crystal, symmetry, system, theory, mean atomic volume [Å^3/atom], lab value
CdPb5S2Se4, P1, -, r2SCAN, 27.8, -
C40 chromium disilicide, P6222, -1% uniaxial strain along [11-20], SCAN+rVV10, 11.5, unstrained CrSi2 (P6422): volume 12.02 Å³/atom (diffraction)
YAlPAs, Cm, -, r2SCAN, 23.5, -
Ca4Zn2N2BiSb, P4/mmm, -, TM, 20.1, -
La6MoO12, R-3, -, HSE06, 15.9, -
magnesium zinc bismuth selenide MgZnBi4Se8, R3m, -, PBEsol, 28.6, -
molybdenum zinc oxide Mo2ZnO4, Fd-3m, -, PBEsol, 10.9, -
C12H8AgN5O3, C2, at 4.5 GPa, r2SCAN+rVV10, 8.9, "C12H8AgN5O3 (C2) at ambient pressure: volume 11.46 Å³/atom (293 K, diffraction)"
intermetallic Zr10CrW, P-1, -, PBEsol, 20.6, -
lithium scandium titanium oxide LiScTi2O6, R3, -, PBEsol, 10.3, -
strontium calcium titanium oxide SrCaTiO4, Cmcm, -, MACE-MPA-0 (machine-learned potential), 13.4, -
lanthanum titanium boride LaTi2B2, I4/mmm, -, LDA, 15.6, -
intermetallic IrCo7, Fm-3m, -, PBEsol, 11.0, -
gallium aluminum arsenide Ga5Al3As8, R3m, R3m order with 25% unlike pairs, r2SCAN, 22.8, -
strontium bismuth oxide Sr3Bi2O8, R-3m, -, HSE06, 17.0, -
lithium barium orthosilicate, I-42m, +2% biaxial strain in the (100) plane, PET-OMat-S (machine-learned potential), 13.0, "unstrained Li2BaSiO4 (P63cm): volume 12.55 Å³/atom (298 K, diffraction)"
InAl7N2P6, Pmm2, -2.4% uniaxial strain along [010], r2SCAN, 17.9, -
Ti2Rh4Ni2B, I4/mmm, -, PBEsol, 12.4, -
TiMo2Mn, F-43m, -, vdW-DF3-opt1, 14.1, -
intermetallic Co2PtNi, Amm2, -3% biaxial strain in the (100) plane, EAM (force field), 11.2, -
Ga2B4N5Sb, P3m1, -, r2SCAN+rVV10, 11.0, -
intermetallic SrLi2Ag, Cmcm, -, SOGGA, 25.2, -
intermetallic TiPt2Al, P4/mmm, -, rev-vdW-DF2, 14.8, -
krypton, Im-3m, -, optB86b-vdW, 45.9, -